First-principles data

Ga3Al4N7 [R-3m], Zn substituting for Al (site 2 of 2), 6.25% Zn
functional: DFT (r2SCAN)
length of lattice vector a: 2.917 Å
c: 50.07 Å
mean dopant-site bond length (CN = 6): 2.114 Å
atomic volume change ΔΩ/Ω0: 0.668 %

rhombohedral BaCu3S3 [R-3], Cl_S, 1 of 12 replaced
functional: DFT (r2SCAN)
length of lattice vector a: 6.761 Å
c: 22.10 Å
mean dopant-site bond length (CN = 4): 2.959 Å
atomic volume change ΔΩ/Ω0: 1.999 %

orthorhombic BaCu2O3 [Cmmm]
functional: DFT (r2SCAN)
length of lattice vector a: 3.980 Å
length of lattice vector b: 11.54 Å
c: 3.899 Å

tetragonal Ti5MoCu2 [I4/mmm]
functional: DFT (r2SCAN)
length of lattice vector a: 4.460 Å
c: 12.29 Å

Sc2Ge2Te5 [Cm]
functional: DFT (r2SCAN)
length of lattice vector a: 13.34 Å
length of lattice vector b: 5.923 Å
c: 9.430 Å
density: 5.486 g/cm³
average distance from each atom to its closest neighbor: 2.816 Å
conventional unit cell angle β: 134.8 deg

zinc-blende boron nitride
functional: DFT (r2SCAN)
length of lattice vector a: 3.610 Å
lab value: a = 3.616 Å (c-BN, 298 K, X-ray structural analysis)

monoclinic Pb4Sn2S5Se [Pm], As_S (site 1 of 5), 1 of 20 replaced
functional: rVV10
length of lattice vector a: 6.100 Å
length of lattice vector b: 4.251 Å
c: 12.73 Å
mean dopant-site bond length (CN = 6): 2.987 Å
atomic volume change ΔΩ/Ω0: 0.316 %

hexagonal Hf4GaC2Se [P-6m2], Sn_Ga, 1 of 4 replaced
functional: DFT (r2SCAN)
length of lattice vector a: 3.362 Å
c: 13.24 Å
mean dopant-site bond length (CN = 6): 2.998 Å
atomic volume change ΔΩ/Ω0: 0.936 %

triclinic Ba8AuN2 [P-1], P_N, 1 of 6 replaced
functional: DFT-PBEsol
length of lattice vector a: 7.395 Å
length of lattice vector b: 9.147 Å
c: 9.131 Å
atomic volume change ΔΩ/Ω0: -0.009 %

tetragonal Hf5Te4 [I4/m], Re_Hf (12-fold site), 1 of 15 replaced
functional: DFT (r2SCAN)
length of lattice vector a: 10.67 Å
c: 3.808 Å
mean dopant-site bond length (CN = 12): 3.034 Å
atomic volume change ΔΩ/Ω0: -0.446 %

cubic Sc3SiC [Pm-3m], In_Si, 1 of 7 replaced
functional: DFT (r2SCAN)
length of lattice vector a: 4.436 Å
mean dopant-site bond length (CN = 12): 3.174 Å
atomic volume change ΔΩ/Ω0: 1.180 %

CsBeBr3 [R3m], Se substituting for Br, 1 in 27
functional: DFT (r2SCAN)
length of lattice vector a: 7.561 Å
c: 10.73 Å
average distance from the impurity site to its closest neighbour: 2.089 Å
atomic volume change ΔΩ/Ω0: -0.223 %

monoclinic YScMn2CSi2 [Cm]
functional: DFT (r2SCAN)
length of lattice vector a: 10.41 Å
length of lattice vector b: 3.737 Å
c: 6.765 Å
density: 4.921 g/cm³
average distance from each atom to its closest neighbor: 2.168 Å
conventional unit cell angle β: 126.9 deg

SnBiSbTe4, ultrathin sheet
functional: DFT (r2SCAN)
length of lattice vector a: 4.387 Å
length of lattice vector b: 7.616 Å
height difference Δz between the highest and lowest atoms: 11.18 Å

chalcopyrite cadmium tin phosphide, Au_Cd, 1 of 8 replaced
functional: DFT (r2SCAN)
length of lattice vector a: 5.884 Å
c: 11.67 Å
mean dopant-site bond length (CN = 4): 2.450 Å
atomic volume change ΔΩ/Ω0: -1.090 %

monoclinic V5Mn6Ga [C2/m], Cr_V (site 2 of 3), 1 of 10 replaced
functional: DFT (r2SCAN)
remark: doubtful
length of lattice vector a: 7.341 Å
length of lattice vector b: 12.77 Å
c: 4.255 Å
mean dopant-site bond length (CN = 14): 2.781 Å
atomic volume change ΔΩ/Ω0: 1.264 %

tetragonal Ca2ScAg3 [P4/mmm], Cd_Ag (14-fold site), 1 of 12 replaced
functional: DFT (r2SCAN)
length of lattice vector a: 3.570 Å
c: 10.98 Å
mean dopant-site bond length (CN = 14): 3.417 Å
atomic volume change ΔΩ/Ω0: 0.887 %

monoclinic Zr5AlPb2 [C2/c]
functional: DFT (r2SCAN)
length of lattice vector a: 12.62 Å
length of lattice vector b: 11.32 Å
c: 5.582 Å

Pb2ZrTiO6 [Cm], N substituting for O (next to 2 Zr), 1 in 18
functional: DFT (r2SCAN)
length of lattice vector a: 6.029 Å
length of lattice vector b: 5.822 Å
c: 7.963 Å
mean dopant-site bond length (CN = 2): 2.222 Å
atomic volume change ΔΩ/Ω0: 1.138 %

orthorhombic In4Ga3Sb7 [Imm2]
functional: DFT (r2SCAN)
length of lattice vector a: 4.514 Å
length of lattice vector b: 4.515 Å
c: 44.56 Å

monoclinic SnSi7C2Ge6 [Cm], B_C (4-fold site), 1 of 6 replaced
functional: DFT-PBEsol
length of lattice vector a: 6.534 Å
length of lattice vector b: 3.773 Å
c: 25.01 Å
average distance from the impurity site to its closest neighbour: 1.968 Å
atomic volume change ΔΩ/Ω0: 0.418 %

tetragonal Sc2Mn2CSi2 [I4/mmm]
functional: DFT (r2SCAN)
length of lattice vector a: 3.962 Å
c: 13.72 Å
density: 4.131 g/cm³
average distance from each atom to its closest neighbor: 2.259 Å
minimum atomic pair distance r_min: 1.981 Å

rhombohedral Sc2Zn3O6 [R3m], In_Zn (site 1 of 3), 1 of 9 replaced
functional: DFT (r2SCAN)
length of lattice vector a: 3.347 Å
c: 42.18 Å
mean dopant-site bond length (CN = 4): 2.111 Å
atomic volume change ΔΩ/Ω0: 2.134 %

monoclinic lanthanum tantalate
functional: DFT (r2SCAN)
length of lattice vector a: 7.675 Å
length of lattice vector b: 5.576 Å
c: 7.818 Å
conventional unit cell angle β: 101.3 deg
lab value: a = 7.701, b = 5.561 Å (monoclinic P21/c, ceramic, powder XRD, on the paper's own axes)

trigonal Co3Si2 [P-3m1], Sb_Si, 1 of 12 replaced
functional: DFT (r2SCAN)
length of lattice vector a: 3.768 Å
c: 4.719 Å
mean dopant-site bond length (CN = 8): 2.430 Å
atomic volume change ΔΩ/Ω0: 3.188 %

inverse Heusler Mn2CoGe, Zn_Co, 1 of 8 replaced
functional: DFT-PBEsol
remark: doubtful
length of lattice vector a: 5.672 Å
mean dopant-site bond length (CN = 8): 2.500 Å
atomic volume change ΔΩ/Ω0: 1.296 %

Ti6MnP2 [P31m], V substituting for Ti (12-fold site), 1 in 18
functional: DFT (r2SCAN)
length of lattice vector a: 6.787 Å
c: 3.298 Å
mean dopant-site bond length (CN = 12): 2.746 Å
atomic volume change ΔΩ/Ω0: -0.786 %

alpha-tin monoxide [P4/nmm], Pd_Sn, 1 of 16 replaced
functional: r2SCAN+rVV10
length of lattice vector a: 3.803 Å
c: 4.778 Å
mean dopant-site bond length (CN = 4): 2.006 Å
atomic volume change ΔΩ/Ω0: 0.880 %

rhombohedral MoAl5 [R-3c], Pt_Mo, 1 of 8 replaced
functional: DFT (r2SCAN)
length of lattice vector a: 4.886 Å
c: 26.38 Å
mean dopant-site bond length (CN = 12): 2.795 Å
atomic volume change ΔΩ/Ω0: -0.052 %

PtPb2 [I4/mcm], Bi substituting for Pb, 1 in 16
functional: DFT (r2SCAN)
length of lattice vector a: 7.013 Å
c: 5.829 Å
mean dopant-site bond length (CN = 15): 3.445 Å
atomic volume change ΔΩ/Ω0: 0.171 %

TaNbFe2B2 [Amm2], Ru substituting for Fe (next to 1 B, 4 Fe, 1 Nb and 4 Ta), 1 in 10
functional: DFT (r2SCAN)
length of lattice vector a: 3.077 Å
length of lattice vector b: 3.224 Å
c: 14.02 Å
mean dopant-site bond length (CN = 10): 2.655 Å
atomic volume change ΔΩ/Ω0: 0.817 %

tetragonal Sr4Ag [I4/m]
functional: DFT (r2SCAN)
length of lattice vector a: 10.53 Å
c: 4.054 Å
density: 3.385 g/cm³
average distance from each atom to its closest neighbor: 3.428 Å
minimum atomic pair distance r_min: 3.428 Å